Calculated properties

SnGeO<sub>4</sub> (space group Pmn2<sub>1</sub>, orthorhombic), under uniaxial strain of +3% in the [100] direction
functional: MACE-MPA-0+D3(BJ) (machine-learned potential)
elastic strain energy: 8.168 meV atom⁻¹
uniaxial stress (+ tensile, − compressive): 7.885 GPa

HfPtSi (space group F-43m), +2% biaxial strain in the (110) plane
functional: MS2
mean atomic volume: 18.8 A^3/atom
experiment: unstrained HfPtSi (Pnma): volume = 15.91 Å³/atom (diffraction)

CdHgTe<sub>2</sub> (space group P4/mmm, tetragonal)
functional: GGA-PBE
mean atomic volume: 28.9 A^3/atom

SnSi4Ge5 (space group I-4), -0.8% uniaxial strain along [001]
functional: PET-OMat-S (machine-learned potential)
elastic strain energy: 0.428 meV atom⁻¹
uniaxial stress (+ tensile, − compressive): -0.715 GPa

AlV (space group P4/mmm)
functional: PET-OMat-S (machine-learned potential)
mean atomic volume: 14.3 A^3/atom

BiF<sub>3</sub> (space group Pnma, orthorhombic)
functional: GGA-PBE
remark: doubtful
hole effective mass (harmonic mean over directions): 2.683 m₀

pyrophanite (MnTiO<sub>3</sub>)
functional: GGA-PBE
hole effective mass (harmonic mean over directions): 2.477 m₀
maximum spin magnetic moment on a single atom: 4.330 Bohr magnetons
experiment: ordered moment = 4.529 μB (for Mn, 5 K, neutron powder diffraction)

WMoS4, sheet
functional: GGA-PBE
ionisation energy: 5.81 eV

Au (space group Im-3m)
functional: GGA-PBEsol
mean atomic volume: 17.0 A^3/atom
experiment: Au (Fm-3m): volume = 16.88 Å³/atom (293 K, diffraction)

ZnGeO2 (space group Cmc21)
functional: HSE06@PBE
remark: doubtful: the step to a band edge, which was taken from another method's bands, may not hold here
computed energy gap: 2.48 eV

Li<sub>4</sub>Br<sub>3</sub>Cl (space group Pm-3m, cubic)
functional: GGA-PBEsol
ΔH<sub>f</sub>: -1.71 eV atom⁻¹

ScGeSbTe<sub>4</sub> (space group R3m, rhombohedral)
functional: rVV10
ΔH<sub>f</sub>: -0.49 eV atom⁻¹

Ga<sub>2</sub>SeS (space group P-6m2, hexagonal), under 3 GPa
functional: PBE+D3(BJ)
relative volume variation: -7.019 %

B<sub>6</sub>P (space group R-3m, rhombohedral), under 4.5 GPa
functional: MACE-MPA-0 (machine-learned potential)
mean atomic volume: 8.7 A^3/atom

BeCd<sub>3</sub>S<sub>2</sub>Se<sub>2</sub> (space group P3m1, trigonal)
functional: PW91
hole effective mass (harmonic mean over directions): 0.355 m₀

Rb<sub>3</sub>HI<sub>2</sub> (space group P4/mmm, tetragonal)
functional: r2SCAN+D3(BJ)
remark: doubtful
hole effective mass (harmonic mean over directions): 3.436 m₀

VSnS3Se (space group P3m1)
functional: r2SCAN+rVV10
DOS within ~0.2 eV of E<sub>F</sub>: 0.417 states/eV per atom
spin polarization around the Fermi energy: 75.35 %
maximum spin magnetic moment on a single atom: 1.360 Bohr magnetons

zinc blende AlP, under uniaxial strain of +0.8% in the [110] direction
functional: PBEsol+D3
elastic strain energy: 0.497 meV atom⁻¹
uniaxial stress (+ tensile, − compressive): 0.951 GPa

NaLiAl<sub>2</sub>O<sub>4</sub> (space group Pc, monoclinic), (100)-plane biaxial strain: +2%, cell clamped out of plane
functional: WC
hole effective mass (harmonic mean over directions): 2.622 m₀

rutile TiO<sub>2</sub> (space group P4<sub>2</sub>/mnm, tetragonal), -1% isotropic strain within the (001) plane
functional: GGA-PBEsol
remark: without LO-TO splitting
ω<sub>max</sub>(Γ): 815 cm⁻¹
experiment: unstrained TiO2 (rutile, P42/mnm): highest zone-centre phonon = 826 cm⁻¹ (single crystal, B2g mode)

Pb<sub>2</sub>SnTiS<sub>6</sub> (space group Amm2, orthorhombic)
functional: GGA-PBEsol
ΔH<sub>f</sub>: -0.57 eV atom⁻¹

InAlN<sub>2</sub> (space group P3m1, trigonal), +1.5% isotropic strain within the (0001) plane
functional: r2SCAN+D3(BJ)
ε<sub>s</sub>: 10.3

PrTiO3 (space group R-3c), -1% biaxial strain in the (0001) plane
functional: PET-OMat-S (machine-learned potential)
elastic strain energy: 2.380 meV atom⁻¹
⟨σ<sub>∥</sub>⟩ (tension positive): -3.018 GPa

NbZrN2 (space group P-6m2)
functional: r²SCAN
mean atomic volume: 11.5 A^3/atom